* BaSrZrS4 [P21/m]: MS1 CBM effective mass 0.71 m_0
* Hf1 O7 Sr3 Ti1 [I4mm]: DFT-PBEsol CBM effective mass 0.65 m_0
* Ba1 Pb2 Te4 Tl2 [C2/m]: AM05 CBM effective mass 0.28 m_0
* ordered Hf₀.₈Zr₀.₂SSe [P3m1]: r2SCAN+D3(BJ) CBM effective mass 0.69 m_0
* C1 Cs1 F1 O3 Sr1 [P-6m2]: DFT-HSE06 CBM effective mass 0.52 m_0
* As2O3 [P63mc]: DFT-PBEsol CBM effective mass 0.65 m_0
* Br2 H6 S1 Se1 [R3m], ε_biax = -1% in the (0001) plane: rev-vdW-DF2 (remark: doubtful: it relaxed to a cell whose proportions differ from the given one's by over 8%) CBM effective mass 0.32 m_0
* Al1 B3 N4 [Amm2]: DFT-r2SCAN CBM effective mass 0.63 m_0
* Bi2In2Sb2S9 [C2/m]: rev-vdW-DF2 CBM effective mass 0.25 m_0
* MnS6F2 [C2/m]: OFR2 CBM effective mass 0.87 m_0
* Bi2 O2 Se1 [I4/mmm], -2.4% strain along the [100] axis, no transverse cell relaxation: DFT-r2SCAN CBM effective mass 0.19 m_0 [lab value: unstrained Bi2 O2 Se1 (body-centred tetragonal, I4/mmm): electron mass 0.14 m_e (single crystal, in the basal plane, 10 K, ARPES)]
* As2 Ca3 La3 P1 S3 [Cm]: r2SCAN+D3(BJ) (remark: doubtful) CBM effective mass 0.35 m_0
* Ba1 O3 Zr1 [I4/mcm], +2.25% shear deformation between [100] and [001]: DFT-r2SCAN (remark: doubtful: the result may have an error that comes from the set-up or the analysis) CBM effective mass 0.53 m_0
* α-GeSe, under uniaxial strain of +1.5% in the [010] direction: r2SCAN+rVV10 CBM effective mass 0.25 m_0
* PbAu2SiSe4 [I222]: MS0 CBM effective mass 0.53 m_0
* Sb4N6Se [Pnnm]: r2SCAN+D4 CBM effective mass 0.31 m_0
* Cu5FCl4 [I4/mmm]: DFT-r2SCAN (remark: doubtful: the gap is so narrow that the bands may be inverted) CBM effective mass 0.37 m_0
* ordered W₀.₅Mo₀.₅S₁.₂₅Te₀.₇₅ [P3m1], under uniaxial strain of -2.4% in the [11-20] direction: rev-vdW-DF2 (remark: doubtful: the gap is so narrow that the bands may be inverted) CBM effective mass 0.65 m_0
* C4 O2 Se4 [P2₁/c], ε_biax = -0.75% in the (010) plane: EV93 CBM effective mass 2.98 m_0
* Cd1 I3 Na1 [R-3], ε_biax = +1% in the (0001) plane: PBEsol+D3(BJ) CBM effective mass 0.26 m_0
* ordered RhPSe₀.₇₅S₀.₂₅ [R3]: DFT-HSE06 (remark: doubtful) CBM effective mass 1.16 m_0
* C₁₆H₈O₃ [P2₁2₁2₁]: HSE06+D3(BJ) CBM effective mass 2.12 m_0
* Be1 S1 Te3 Zn3 [R3m]: DFT-HSE06 CBM effective mass 0.26 m_0
* Ge1 I6 Mn2 [P-31m]: rev-vdW-DF2 (remark: doubtful) CBM effective mass 2.90 m_0